Calculated properties

[r²SCAN+rVV10] Sc3Ru2Cu [P4/mmm]: electronic density of states near the Fermi level (within about 0.2 eV) = 0.554 states/eV per atom
[r²SCAN+D3(BJ)] LaGeI [P-3m1], Ge_i^{×} defect, 24-atom supercell, referenced to the pure elements: formation energy = 2.35 eV
[HSE06] Rb2AgRhCl6 [P-3m1], (10-10) face, 12.0 Å thick film: theoretical VBM–CBM gap = 3.16 eV
[GW (G₀W₀@PBE)] B1 CaSe: theoretical VBM–CBM gap = 3.51 eV [experiment: band gap = 3.85 eV]
[HSE06] Pt4NiCu5, thin film exposing the (100) face, roughly 13 angstroms thick, using the ordered phase's crystallographic axes, outermost copper atoms replaced by silver: magnetization M = 0.18 μB/atom
[HSE12s] cubic InP [F-43m]: theoretical smallest direct gap = 1.441 eV [experiment: band gap = 1.34 eV (zinc blende, 300 K)]
[SevenNet-0 (machine-learned potential)] ZnInF6 [R-3]: volume = 15.4 Å^3/atom
[PET-OMat-S (machine-learned potential)] ordered ZnSiP1.5Sb0.5 [C2]: formation energy from the elements = -0.19 eV atom⁻¹
[SCAN] SrCa4Bi2O2 [Pmm2]: formation energy from the elements = -1.95 eV atom⁻¹
[r²SCAN+SOC] W2MoSiC4 [P3m1], (11-20) face, 6.2 Å thick film (remark: doubtful: the cells may differ in a second way, such as a distortion that only some of them made, so their differences needn't come from the stated change): workfunction = 4.62 eV
[MACE-MPA-0 (machine-learned potential)] Au2Zn3 [Fdd2]: volume = 15.9 Å^3/atom
[PBEsol] Ga3Al2N2As3 [R3m]: volume = 17.6 Å^3/atom
[HSE06] D022 TaNi3 [I4/mmm], (100) surface, 7.2 Å film: electronic density of states near the Fermi level (within about 0.2 eV) = 0.467 states/eV per atom
[r2SCAN] Hf6FeNi [C2/m], V_Hf^{×} defect (12-fold site), 32-atom supercell, referenced to the pure elements: formation energy = 2.79 eV
[PET-OMat-S (machine-learned potential)] La2PdCu3 [Fmmm], V_La^{×} defect (next to 8 Cu and 4 Pd), 36-atom supercell, referenced to the pure elements: formation energy = 3.30 eV
[PBEsol] Fe2Al3Si [Fd-3m], Ga_Fe defect, 1-in-8 replacement: energy of substitution = 1.83 eV